{"formula": "VCo3Al2", "sg": "P4/mmm", "xc": "r2SCAN", "magnetic moment [μB/atom]": 0.39}
{"formula": "VSeCl", "sg": "C2/m", "xc": "r²SCAN+D3(BJ)", "remark": "doubtful: it relaxed to a cell whose proportions differ from the given one's by over 8%", "magnetic moment [μB/atom]": 0.67}
{"formula": "ilmenite NiTiO3", "sg": "R-3", "expt.": "saturation moment per atom = 0.446 μB (in a saturating field, 1.5 K, pulsed-field magnetisation)", "xc": "mTASK", "remark": "not the ground state", "magnetic moment [μB/atom]": 0.40}
{"formula": "FePd", "sg": "I41/amd", "expt.": "FePd (alloy, Fm-3m): saturation moment per atom = 1.685 μB (magnetic induction)", "xc": "r²SCAN+SOC", "magnetic moment [μB/atom]": 1.76}